ordered NaZnAs₀.₂₅P₀.₂₅Sb₀.₅ [I4mm] | GGA-PBEsol | formation energy: -0.3 eV/atom
BrCdNZn (112̄0) [R3m], 3.5 Å film | SCAN | ionization energy: 4.6 eV
O₄SnTi [Cmmm] | LDA | volume: 11 Å³/atom
AuMnZn₂ (110) [P4/mmm], 3.9 Å film | PET-OMat-S (machine-learned potential) | surface energy: 1.0 J/m2
NaCl-type BaS (110), 17.8 Å film | PBE0@PBE | computed band gap: 3.4 eV; vs experimental value: bulk BaS (Fm-3m): band gap = 3.78 eV
CeTe₃ [Cmcm] | PBE+D3(BJ) | lattice constant a: 4.351 Å | lattice constant b: 24.97 Å | lattice constant c: 4.359 Å | density: 7.335 g/cm³ | mean distance to the nearest neighbour: 3.145 Å | mean spacing of the layers: 12.48 Å; vs experimental value: b = 26.02 Å (single crystal, X-ray diffraction, on the paper's own axes)
InMg₅ (101̄0) [P6̄2m], 19.2 Å film | GGA-PBEsol | computed band gap: 0.0 eV
alpha-Ge (001), 14.4 Å film, hydrogen-capped | rSCAN | ionization energy: 4.8 eV
AgLiNa₂O₂ [C2/c] | GGA-PBE (remark: doubtful: the cell and its end members may not have kept one structure) | energy of mixing from LiAg3O2 and LiNa3O2 in the Ibam structure: -83.55 meV/atom
zinc-blende InN | r²SCAN | volume: 16 Å³/atom; vs experimental value: InN (P63mc): volume = 15.39 Å³/atom (diffraction)
Ag₂NiSn (100) [P4/nmm], 8.3 Å film | LDA | work function: 4.7 eV
CsAlS2 [Fd-3m] | GGA-PBE | volume: 33 Å³/atom
L11 PdPt, Au substitutional on Pt (Au_Pt), 1 in 16 | GGA-PBE | substitution energy: 0.2 eV
CoNiSi₄ [P4/mmm], neutral Ni vacancy (V_Ni), 24-atom cell | GGA-PBEsol | density of states within about 0.4 eV of the Fermi level: 0.240 states/eV per atom
W2MoSi6, (100) film, about 12 Å thick ({112} on the underlying tetragonal axes) | GGA-PBEsol | density of states within about 0.2 eV of the Fermi level: 0.337 states/eV per atom
CdHgTe₃Zn [P1] | GGA-PBEsol | density: 6.587 g/cm³ | mean distance to the nearest neighbour: 2.689 Å | lattice constant a: 7.764 Å | lattice constant b: 7.768 Å | lattice constant c: 7.782 Å | mean distance from Cd to its 4 nearest neighbours: 2.805 Å
GeTiW (101̄0) [P6̄2m], 12.1 Å film | r²SCAN | work function: 4.3 eV
GeSi15 [Cm], neutral Si vacancy (site 7 of 15), 48-atom cell, Si-rich | GGA-PBEsol (remark: doubtful) | formation energy: 2.7 eV
Mn3Co3SO5 [P31m] | GGA-PBEsol (remark: not the ground state) | net magnetic moment: 1.5 μB/atom
CuLiPd₂ (110) [Fm3̄m], 6.4 Å film | r²SCAN (remark: doubtful: it includes the strain energy of another functional's geometry) | surface energy: 1.3 J/m2
ordered Mg₀.₇₅Zn₀.₂₅S [P4/mmm] | MACE-MPA-0 (machine-learned potential) | formation energy: -1.2 eV/atom
CdCl₂, neutral Cd vacancy (V_Cd) in a sheet, 36-atom cell | WC | computed widest gap near the Fermi level: 4.162 eV | computed gap between filled and empty levels: 0.000 eV
In4Sn3Pb [I-42m] | rev-vdW-DF2 (remark: doubtful: it includes the strain energy of another functional's geometry) | energy of mixing from InSn and InPb in the I-4m2 structure: -2.043 meV/atom
Mo₂O₈Zr [P3̄m1], two-dimensional (2D) nanosheet, 1 layer | LDA | ionization energy: 9.1 eV
Hf3ZrN4 [Imm2], (100) surface, 4.8 Å film | GGA-PBE | surface energy: 2.4 J/m2
AgAu₂PdPt₂ [Amm2] | GGA-PBEsol | volume: 16 Å³/atom
ZrSeTe [P3m1] | BLYP | density of states within about 0.2 eV of the Fermi level: 0.243 states/eV per atom | mean Fermi velocity: 4.084 10⁵ m/s
GeN₂Zn (010) [P2₁/c], 6.4 Å film | PET-OMat-S (machine-learned potential) | surface energy: 1.2 J/m2
O₂SZn₃ (100) [Imm2], 3.5 Å film | HSE06@PBE | ionization energy: 7.5 eV
O₄TaV (100) [Cmmm], 13.2 Å film | r²SCAN (remark: doubtful: it includes the strain energy of another functional's geometry) | surface energy: 1.2 J/m2
HfSiC2 [P3m1], neutral Si vacancy (site 2 of 3), 36-atom cell | GGA-PBEsol | net spin moment of the cell: 0.043 μB | largest spin moment on one atom: 0.004 μB
CSi [R3̄m], Ga substitutional on Si (Ga_Si), 3.85% Ga | GGA-PBE | lattice constant a: 3.100 Å | lattice constant c: 16.09 Å | mean distance from the doped site to its 3 nearest neighbours: 2.040 Å | change in volume per atom: 0.555 %